Computed values

Within r²SCAN0, rutile SnO₂ (-1.2% biaxial strain in the (100) plane) is found to have a cell volume per atom of 11.7 Å3/atom. In experiments on unstrained SnO2 (P42/mnm), the volume is 11.91 Å³/atom (diffraction).

Within mBEEF, NaBC in P6̄m2 is found to have an electron band mass of 0.37 m₀.

Within SevenNet-0+D3(BJ) (machine-learned potential), In₂NP in P3m1 (-0.75% biaxial strain in the (0001) plane) is found to have a lowest q = 0 optical phonon frequency ν_opt (minus sign if imaginary) of 17.71 cm^-1.

CaZrO₃ in R3̄c was studied in GW (G₀W₀@HSE06), where its calculated E_g^dir equals 6.120 eV.